Simulation summary

cubic ScCu4In (F-43m), +1.6% [001] uniaxial strain by PET-OMat-S (machine-learned potential) -> lowest ω_opt(Γ) (< 0 if imaginary) 96.97 cm⁻¹
orthorhombic B5NAs4 (Imm2) by PBEsol -> V/N 11.9 Å^3/atom
NiWSe4 (P2/c) by PBEsol -> K_0 104 GPa
trigonal NaAgPtF6 (P312) by r²SCAN+rVV10 -> V/N 14.4 Å^3/atom
orthorhombic CuSiO3 (Pmma), -0.5% (001) biaxial strain by r²SCAN+D3(BJ) (remark: not the ground state) -> V/N 11.2 Å^3/atom; vs measured: unstrained CuSiO3 (R-3): volume = 15.50 Å³/atom (diffraction)
orthorhombic ZrTiPd (Cmcm) by HSE06 -> K_0 138 GPa
hexagonal Ti3Cu3SiGe2 (P-62m) by PBEsol -> lowest ω_opt(Γ) (< 0 if imaginary) 132.7 cm⁻¹, ρ_ph(300 K) in the ab plane 241.7 μΩ-cm, e-ph resistivity at 300 K (I ∥ c) 47.10 μΩ-cm, λ 0.444, 300 K electron mean free path 2.140 nm
hexagonal SrMg3Pd2 (P6/mmm) by PBEsol -> electronic DOS in a window of about ±0.2 eV centered on the Fermi energy 0.415 states/eV per atom, Hill-averaged shear modulus G_H 28.86 GPa, polycrystalline Young's modulus (Hill) 74.15 GPa, single-crystal elastic constant C11 83.34 GPa, single-crystal elastic constant C12 33.18 GPa, single-crystal elastic constant C13 45.11 GPa
cubic VMo (Pm-3m) by BEEF-vdW -> V/N 14.5 Å^3/atom
anticotunnite Li2S by r2SCAN (remark: without LO-TO splitting) -> ω_max(Γ) 469 cm⁻¹; vs measured: Li2S (Fm-3m): highest zone-centre phonon = 373 cm⁻¹ (powder, Raman spectroscopy)
tetragonal MgLiCuSnS4 (I-4), +2% (001) biaxial strain by r2SCAN -> lowest ω_opt(Γ) (< 0 if imaginary) 84.41 cm⁻¹
hexagonal KIF2 (P63/mmc), +3% biaxial strain in (10-10), no Poisson relaxation by HSE06 -> theoretical band gap 3.05 eV
monoclinic KTlPbI4 (Cm) by AM05 -> effective mass of electrons 0.39 m_0
tetragonal ordered Tl2Sb0.5P0.5Bi (I-4), using the In4SbPBi2 cell parameters by HSE06 -> theoretical band gap 0.00 eV
monoclinic BaSiSe3 (C2/m) by MGGAC -> theoretical band gap 3.10 eV
Ag3Cd2BiO6 (C2/m), -1% biaxial strain in the (010) plane by LDA -> electronic DOS in a window of about ±0.4 eV centered on the Fermi energy 0.247 states/eV per atom, strain energy E_s 2.028 meV per atom, half-trace of the in-plane stress tensor (compression negative) -2.165 GPa
tetragonal ZrTa3Si4Te4 (I4mm) by r²SCAN+rVV10 -> V/N 21.4 Å^3/atom
orthorhombic Hf2MgN (Cmcm) by HSE06 -> theoretical band gap 0.00 eV
tetragonal Y2SiSe (P4/mmm) by r²SCAN+SOC -> V/N 24.5 Å^3/atom
Nb2GaC MAX phase (P63/mmc), +1.6% (10-10) biaxial strain by r²SCAN+D3(BJ)-ATM -> V/N 14.6 Å^3/atom
tetragonal YAlO2S (P4mm) by PBEsol -> static dielectric constant κ 10.7
monoclinic YInSc2Al2N6 (Cm) by HSE06 -> frequency of the highest optical mode at Γ in the computed cell 702.1 cm⁻¹, alloy formation enthalpy from the C2/m parent compounds YScAlN3 and InScAlN3 -1.006 meV per atom
tetragonal Sr2SiO4 (I4/mmm) by r2SCAN (remark: without LO-TO splitting) -> ω_max(Γ) 622 cm⁻¹
monoclinic BeMg2CdTe4 (Cm) by PET-OMAD-S (machine-learned potential) -> V/N 30.4 Å^3/atom
trigonal Cu3Co4Ge2 (P-3m1) by PET-OMat-S (machine-learned potential) -> lowest ω_opt(Γ) (< 0 if imaginary) 88.70 cm⁻¹
hexagonal ordered Hf0.75Zr0.25C (P-6m2) by rVV10 -> V/N 12.9 Å^3/atom
monoclinic Y4CuAg3Sn2 (Cm) by r2SCAN -> electronic DOS in a window of about ±0.4 eV centered on the Fermi energy 0.628 states/eV per atom, frequency of the highest optical mode at Γ in the computed cell 185.1 cm⁻¹
hexagonal TaN (P-62m), +1.6% (0001) biaxial strain by PET-OMat-S (machine-learned potential) -> V/N 11.8 Å^3/atom; vs measured: unstrained TaN (P-62m): volume = 11.34 Å³/atom (diffraction)
rhombohedral ordered GaP0.6Sb0.4 (R3m), +1.6% [11-20] uniaxial strain by r2SCAN -> V/N 23.7 Å^3/atom
ScInGa2N4 (P3m1) by HSE06 (remark: doubtful: it includes the strain energy of another functional's geometry) -> formation energy per atom -0.63 eV/atom
hexagonal AlB2 (P6/mmm), -0.5% [0001] uniaxial strain by PBEsol -> electronic DOS in a window of about ±0.2 eV centered on the Fermi energy 0.122 states/eV per atom, strain energy E_s 0.336 meV per atom, σ (uniaxial, tension positive) -2.395 GPa
tetragonal SrAgPdSi2 (I-4m2) by PBEsol -> bulk resistivity at room temperature 15.5 μΩ-cm